DFT results

## Sr2ZrRuO6 in I4/m, +4.5% biaxial strain in the (001) plane
r2SCAN results
strain along the (001) plane normal: -2.486 %

## Ga₂CaH₂ in P-3m1, cell parameters taken from BaGa₂H₂
WC results
average DOS within approximately ±0.2 eV of the Fermi level: 0.065 states/eV per atom

## 2H-Si₀.₅Ge₀.₅
LDA results
computed smallest direct gap: 0.594 eV

## alpha-quartz SiO2 in P3221, -3% biaxial strain in the (0001) plane
PBE results
strain along the (0001) plane normal: 0.622 %

## orthorhombic SnAg₃, biaxially strained by +4.5% in the (010) plane
PBEsol results
cell volume per atom: 19.1 Å³ per atom
experiment: unstrained SnAg3 (Pmmn): volume 18.49 Å³/atom (diffraction)

## Cu₂S in Cmcm
PBE results
density: 5.214 g/cm3
mean distance to the closest neighbouring atom: 2.224 angstrom
a: 3.961 angstrom
lattice parameter b: 7.003 angstrom
lattice parameter c: 7.309 angstrom
average distance from the Cu site to its first coordination shell: 2.259 angstrom
experiment: Cu2S (chalcocite, P21/c): density 5.7 g/cm³ (specific gravity)

## AgCuBr₂ in R3m
SevenNet-l3i5 (machine-learned potential) results
cell volume per atom: 27.2 Å³ per atom

## rhombohedral Al₄C₃ in R-3m
HSEsol results
computed energy gap: 2.14 eV
experiment: band gap 2.0 eV (approximate value)

## NbWAs2P2 in Cm, +3% uniaxial strain along [001], other dimensions held
PBEsol results
average DOS within approximately ±0.2 eV of the Fermi level: 0.430 states/eV per atom
E(ε) − E(0): 12.37 meV/atom
stress along the uniaxial loading direction (positive for tension): 8.037 GPa

## Ga₅N₂As₃ in Imm2, 3 GPa
PBEsol results
cell volume per atom: 16.9 Å³ per atom

## bct C in I4/mmm
PBE results
elastic constant C33: 1148 GPa
elastic constant C44: 432.0 GPa
νH: 0.108
empirically estimated Vickers hardness: 61.80 GPa
longitudinal acoustic velocity (polycrystalline average): 16.93 km s⁻¹
aggregate shear-wave velocity VS: 11.22 km s⁻¹
experiment: C (cubic, Fd-3m): longitudinal speed of sound 18.2 km/s; C (diamond, Fd-3m): Poisson's ratio 0.07 (298 K), microindentation hardness 100 GPa, transverse speed of sound 12.8 km/s

## NiScP in F-43m
HSE06 results
computed energy gap: 0.91 eV

## Co₉Mg₅P₇ in P-6, -1% strain applied along the [0001] axis
PBEsol results
average DOS within approximately ±0.4 eV of the Fermi level: 0.631 states/eV per atom
E(ε) − E(0): 0.666 meV/atom
stress along the uniaxial loading direction (positive for tension): -1.621 GPa

## antifluorite Li₂S in Fm-3m
PBE results
cell volume per atom: 15.4 Å³ per atom
experiment: volume 15.62 Å³/atom (diffraction)

## AlInS₃ in Cm
SevenNet-l3i5+D3(BJ) (machine-learned potential) results
bulk modulus: 62 GPa

## Cd₂Ba₃As₄ in C2/m, biaxially strained by -1% in the (100) plane
PBE results
cell volume per atom: 30.1 Å³ per atom
experiment: unstrained Cd2Ba3As4 (C2/m): volume 29.56 Å³/atom (296 K, diffraction)

## Mg₂GeSiO₆ in Cc, +3.6% strain applied along the [010] axis
HSE06@PBE results
computed smallest direct gap: 5.562 eV

## ordered In₀.₅Ga₀.₅Te in I222, +2% biaxial (010) strain at constant perpendicular cell length
PBEsol results
mean distance to the closest neighbouring atom: 2.881 angstrom
min. Te–1NN distance: 2.672 angstrom
maximum first-shell bond length around tellurium: 2.830 angstrom

## BiSbS2I2 in Pmn21, +1% uniaxial strain along [100]
GW (G0W0 from PBE) results
computed smallest direct gap: 2.272 eV

## Al in Fm-3m, started as fcc
PET-OMat-S (machine-learned potential) results
Voigt–Reuss–Hill shear modulus: 26.71 GPa
polycrystalline Young's modulus (Hill): 71.72 GPa
elastic constant C11: 104.4 GPa
elastic constant C12: 61.81 GPa
elastic constant C44: 31.09 GPa
experiment: shear modulus 26 GPa (bulk), Young's modulus 70 GPa (fcc), C11 107 GPa (single crystal, 300 K), C12 61.9 GPa (fcc, single crystal, extrapolated to 0 K), C44 28.34 GPa (single crystal, 300 K)

## Ge₄S₂SeTe in Pm
LDA results
computed energy gap: 0.40 eV

## SnGeSi₄O₁₂ in C2, biaxially strained by -0.8% in the (001) plane
SevenNet-l3i5 (machine-learned potential) results
E(ε) − E(0): 0.379 meV/atom
average in-plane stress (tensile positive): -0.539 GPa

## ordered Mg₀.₅Cd₀.₅Se in P4mm
r2SCAN+rVV10 results
average DOS within approximately ±0.2 eV of the Fermi level: 0.099 states/eV per atom

## PdPtSe4O10 in P-1, +1.6% uniaxial strain along [001]
rVV10 results
cell volume per atom: 14.9 Å³ per atom

## ordered Mg₀.₄Zn₀.₆O in Imm2, biaxially strained by -1.5% in the (001) plane
PET-OMAD-S (machine-learned potential) results
E(ε) − E(0): 1.833 meV/atom
average in-plane stress (tensile positive): -1.669 GPa

## Al₅Ta₃ in Pmmm, +2% biaxial (001) strain at constant perpendicular cell length
PBE results
computed energy gap: 0.00 eV

## ZrSSe, two-dimensional structure, ε_biax = -1.5% in plane
PET-OMat-S (machine-learned potential) results
E(ε) − E(0): 4.658 meV/atom
avg. in-plane σ2D (tension > 0): -1.280 N/m

## GeBi2Te4 in I-4m2
PBEsol results
a: 6.126 angstrom
lattice parameter c: 12.03 angstrom
density: 7.362 g/cm3
mean distance to the closest neighbouring atom: 2.997 angstrom
experiment: GeBi2Te4 (hexagonal, R-3m): density 7.54 g/cm³ (experimental density)

## NiS in Fm-3m, +1% biaxial strain in the (001) plane
PBEsol results
cell volume per atom: 12.8 Å³ per atom
experiment: unstrained NiS (R3m): volume 13.96 Å³/atom (diffraction)

## HfZr3O8 in P-4m2
HSE06@PBE results
computed smallest direct gap: 6.162 eV

## MoW₂HfN₄ in P3m1, +1.5% [1-100]/[11-20] shear strain
PBE results
mean distance to the closest neighbouring atom: 2.195 angstrom
min. Hf–1NN distance: 2.260 angstrom
maximum first-shell bond length around hafnium: 2.283 angstrom

## InScY₂N₄ in Cccm
PBE results
formation enthalpy: -1.22 eV per atom